DFT results

hexagonal MnPtGa [P63/mmc] by LDA -> m_spin(Mn) 3.03 Bohr magnetons
spinel MnFe2O4 [Fd-3m] by vdW-DF-cx -> m_spin(Mn) 2.98 Bohr magnetons, m_spin(Fe) 3.56 Bohr magnetons; vs experimental value: ordered moment = 4.6 μB (spinel, powder, for Mn, 4.2 K, mean over tetrahedral A site, about 81% Mn, rest Fe, neutron diffraction), ordered moment = 4.6 μB (spinel, for Fe, 4.2 K, octahedral B site, neutron diffraction)
wolframite-type WMnO4 by HSE06+D3 (remark: D3 may have made this false) -> m_spin(Mn) 4.17 Bohr magnetons; vs experimental value: ordered moment = 4.6 μB (for Mn, at a low temperature, by neutron powder diffraction, on a polycrystal)
cubic MnKF3 by BLYP -> m_spin(Mn) 4.16 Bohr magnetons; vs experimental value: ordered moment = 5 μB (perovskite, for Mn)
LiMnPO4 [Pnma] by RPBE -> m_spin(Mn) 4.20 Bohr magnetons; vs experimental value: ordered moment = 5.2 μB (olivine, for Mn, neutron diffraction)
Mn3Sm2Sb4S12 [#12] by AM05 (remark: 4f moments left out) -> m_spin(Mn) 3.96 Bohr magnetons
K2Mn(SO4)2·2H2O [#2] by r2SCAN -> m_spin(Mn) 4.25 Bohr magnetons
Mn3Sn [P63/mmc] by optB88-vdW -> m_spin(Mn) 2.49 Bohr magnetons; vs experimental value: ordered moment = 3 μB (hexagonal, AB-stacked breathing kagome, for Mn, neutron diffraction)